r2SCAN meta-GGA run on Mo2Ru2CP3 [P3m1, trigonal], +2.25% (0001) biaxial strain, out-of-plane dimension fixed finished: mean distance to the nearest neighbour = 2.351 Å, shortest distance from Ru to its first shell of neighbours = 2.316 Å, longest distance from Ru to its first shell of neighbours = 2.395 Å
MACE-MPA-0 (machine-learned potential) run on Ga4PAsSb2 [I-4, tetragonal], using the In4PAsSb2 cell parameters (remark: without LO-TO splitting) finished: top optical phonon = 243 cm⁻¹
GFN1-xTB (tight binding) run on ordered Sn0.25Si0.25Ge0.5 [C2/m, monoclinic], biaxial ε_∥ = -2%, (001) plane finished: volume = 24.9 Å³ per atom
DFT (PBEsol) run on Si3C2Ge [C2221] finished: volume = 13.4 Å³ per atom
DFT (PBE) run on Pr2Pd2NiGe5 [Ibam, orthorhombic] finished: lattice constant a = 10.13 Å, lattice constant b = 12.16 Å, lattice constant c = 6.180 Å
revPBE run on VRu5Co4 [P4/mmm, tetragonal], using the VFe5Co4 cell parameters finished: net moment = 0.64 μB per atom
SevenNet-0 (machine-learned potential) run on Ir2RhNiAl4 [P4mm, tetragonal], biaxial ε_∥ = +1.5%, (001) plane finished: volume = 13.4 Å³ per atom
PET-OMAD-S (machine-learned potential) run on ε-Ag3Sn, biaxial ε_∥ = -0.75%, (001) plane finished: volume = 18.0 Å³ per atom [lab value: unstrained Ag3Sn (Pmmn): volume = 18.49 Å³/atom (diffraction)]